Calculated properties

Formula  Symmetry  System  Functional  Result  lab value
VTaNb2C4  I-4m2  -  PET-OMAD-S (machine-learned potential)  polycrystalline shear modulus in the Voigt-Reuss-Hill approximation 150.2 GPa; modulus of elasticity (Hill average) 384.0 GPa; elastic tensor component C$_{11}$ 584.9 GPa; elastic tensor component C$_{12}$ 142.9 GPa; elastic tensor component C$_{13}$ 137.4 GPa; elastic tensor component C$_{33}$ 588.9 GPa  -
otavite (CdCO3)  R-3c  +0.75% uniaxial strain along [0001]  rev-vdW-DF2  calculated minimum vertical band gap 3.759 eV  -
defect chalcopyrite CdAl$_2$S$_4$  I$\bar{4}$  -  GGA-PBEsol  calculated E$_g$ 2.84 eV  optical gap 3.94 eV (assuming a direct transition, at 85 K, from optical transmittance and reflectance, on a single crystal)
WNbGeSi$_3$  P4mm  -  r²SCAN  ΔH$_f$ -0.29 eV atom⁻¹  -